First-principles data

- RbK2I3 (P-3m1): HSE theoretical smallest direct gap 4.830 eV
- perovskite-type RbTaO$_3$, on the lattice of KTaO3: HSE mean distance to the nearest neighbour 2.159 Å, mean distance from the Rb site to its 12 nearest neighbours 2.820 Å
- WPdNi (Cmcm): r2SCAN-L density of states within about 0.2 eV of the Fermi level 0.671 states/eV per atom
- As2O3 (Fdd2): r²SCAN volume 18.6 Å³/atom; vs experiment: As2O3 (P21/c): volume 15.30 Å³/atom (diffraction)
- Ru2WNbTa2 (Cmmm), uniaxial [001] strain of +3%, laterally clamped: r2SCAN+SOC theoretical band gap 0.00 eV
- SbSAt (No. 11): HSE theoretical band gap 1.73 eV
- FeIr3 (P4/mmm), +3.6% biaxial strain in the (110) plane: LDA (VWN) density of states within about 0.4 eV of the Fermi level 1.176 states/eV per atom, largest spin moment on one atom 2.393 μB
- L21 YPd$_2$Sn, at 5 GPa: SOGGA (remark: without LO-TO splitting) highest zone-center phonon frequency 191 cm-1
- Cs$_2$HfSe$_3$ (No. 63): HSE lowest optical phonon at the zone centre (negative if imaginary) 24.49 cm⁻¹
- Sr$_4$H$_3$F$_5$ (No. 215): HSE06+BSE binding energy of the lowest direct exciton 1.903 eV, energy of the lowest bright exciton 4.412 eV, refractive index at 589 nm with excitons 1.710
- GaAl2P2As (P3m1): rSCAN volume 21.3 Å³/atom
- HfPt$_3$B (No. 221): MS2 formation energy -0.38 eV/atom
- YMgLa$_2$ (No. 225): GGA-PBEsol resistivity times mean free path, ρλ (mean over directions) 14.06 10⁻¹⁶ Ω m²
- NiPtF6 (R-3), +1.5% biaxial strain in the (10-10) plane: PBEsol+U theoretical band gap 2.13 eV
- In$_2$Ga$_6$Se$_7$S (No. 156): HSE06+D3(BJ) (remark: without LO-TO splitting) highest zone-center phonon frequency 329 cm-1
- Na4Mg2Zn2SbAs3 (Fmm2): GGA-PBEsol volume 22.6 Å³/atom
- NaAu$_2$AlF$_6$ (No. 148): HSE formation energy -2.17 eV/atom
- NaBaOH (No. 129): GGA-PBEsol (remark: doubtful: the cell is unstable against strain in DFT) elastic constant C11 -673.6 GPa, elastic constant C12 784.0 GPa, elastic constant C13 18.48 GPa, elastic constant C33 75.59 GPa, elastic constant C44 21.21 GPa
- Y$_2$Cu$_2$Te (No. 187): HSEsol density of states within about 0.2 eV of the Fermi level 0.523 states/eV per atom
- Hf2Ti2CN3 (Cmmm): HSE (remark: doubtful: it includes the strain energy of another functional's geometry) formation energy -1.59 eV/atom
- 2H-VSe$_2$: GGA-PBEsol spin polarisation near the Fermi level -33.11 %, largest spin moment on one atom 1.121 μB
- Al$_2$Ni$_3$In (No. 166): r²SCAN volume 13.9 Å³/atom
- Ba$_4$AsBrCl$_4$ (No. 8): LAK (remark: doubtful: it includes the strain energy of another functional's geometry) energy of mixing from Ba4AsBr5 and Ba4AsCl5 in the Immm structure 3.561 meV/atom
- CuAlF5 (Immm): r²SCAN net magnetic moment 0.14 μB/atom